{"formula": "Rh2In3Sn", "sg": "Fmm2", "xc": "BEEF-vdW", "density of states within about 0.4 eV of the Fermi energy [states/eV per atom]": 0.490}
{"formula": "As2O2Te", "sg": "I4/mmm", "xc": "rMS-RPBEl", "density of states within about 0.2 eV of the Fermi energy [states/eV per atom]": 0.132}
{"formula": "BaLuTe2", "sg": "P4/mmm", "xc": "MACE-MPA-0 (machine-learned potential)", "G_Hill [GPa]": 19.40, "modulus of elasticity (Hill average) [GPa]": 50.16, "elastic tensor component C11 [GPa]": 64.53, "elastic tensor component C12 [GPa]": 47.01, "elastic tensor component C13 [GPa]": 8.12, "elastic tensor component C33 [GPa]": 107.0}
{"formula": "Ba3InO", "sg": "Pm-3m", "case": "+3% biaxial strain in the (001) plane", "xc": "PBEsol", "ρλ along the c-axis [10⁻¹⁶ Ω m²]": 17.94, "energy difference ΔE with respect to the unstrained lattice [meV per atom]": 8.962, "average in-plane stress (tensile positive) [GPa]": 1.399}
{"formula": "K2CaMgAs2", "sg": "P-4m2", "xc": "PBEsol", "m_e* [m₀]": 0.17}
{"formula": "NS2O", "sg": "P-1", "case": "at 2 GPa", "xc": "rVV10", "remark": "without LO-TO splitting", "top zone-centre optical mode [cm⁻¹]": 1099}
{"formula": "BaLa3Pd", "sg": "Pm-3m", "xc": "LDA", "lowest Γ-point phonon frequency excluding acoustic modes (imaginary reported as negative) [cm⁻¹]": -52.76}
{"formula": "Ca2MgTeO6", "sg": "C2/m", "xc": "OFR2", "hole effective mass (harmonic mean over directions) [m₀]": 1.813}
{"formula": "Sc3CoAu2", "sg": "P4/mmm", "xc": "BLYP", "density of states within about 0.2 eV of the Fermi energy [states/eV per atom]": 0.802, "spin polarization ratio near the Fermi energy [%]": 8.99, "highest spin magnetic moment among all atomic sites [μB]": 0.903}
{"formula": "chalcopyrite CuAlS2", "xc": "r²SCAN", "V/N [Å^3/atom]": 18.4, "expt.": "volume 18.57 Å³/atom (diffraction)"}
{"formula": "Ta2AlC", "sg": "Cm", "xc": "r2SCAN+SOC", "V/N [Å^3/atom]": 14.3}
{"formula": "NiCuSn4", "sg": "P4/mmm", "xc": "PET-OMat-S (machine-learned potential)", "V/N [Å^3/atom]": 21.9}